[HSE06] gahnite (ZnAl₂O₄): a-axis length = 8.089 Å, density ρ = 4.602 g/cm³, average distance from each atom to its closest neighbor = 1.918 Å, shortest O–neighbor distance in the first coordination shell = 1.913 Å, distance from oxygen to the furthest atom in its first coordination sphere = 1.953 Å; vs experimental value: a = 8.086 Å (spinel, X-ray diffraction), density = 4.62 g/cm³ (gahnite, 298 K, specific gravity)
[r²SCAN] Cr₅Fe₃ (space group No. 65) (remark: doubtful): E_form = 0.20 eV/atom
[r²SCAN] RbAgC2 (space group P42/mmc) (remark: without LO-TO splitting): highest optical phonon frequency at Γ = 2027 cm⁻¹; vs experimental value: RbAgC2 (P4/mmm): highest zone-centre phonon = 1961 cm⁻¹ (powder, Raman)
[SCAN] La2TaNbO8 (space group C2), -1.6% biaxial strain in the (100) plane (remark: doubtful): me* = 3.17 m_0
[PBEsol+D3(BJ)] Mg₂SeS (space group No. 115), ε_[100] = -1%, uniaxial: me* = 0.24 m_0
[r²SCAN] B7Bi3As2Sb2 (space group R3m): calculated band gap = 0.30 eV
[PBEsol] α-Ga₂O₃ (space group No. 167), +2.4% equibiaxial strain in (101̄0), other strain components zero (remark: doubtful): reciprocal of the direction-averaged inverse hole effective mass = 1.290 m_0
[PBEsol] LiVPtZn (space group F-43m): longitudinal sound speed in the polycrystalline material = 5.017 km s⁻¹, speed of sound (shear waves, polycrystal) = 2.665 km s⁻¹, elastic Debye temperature θD = 375.9 K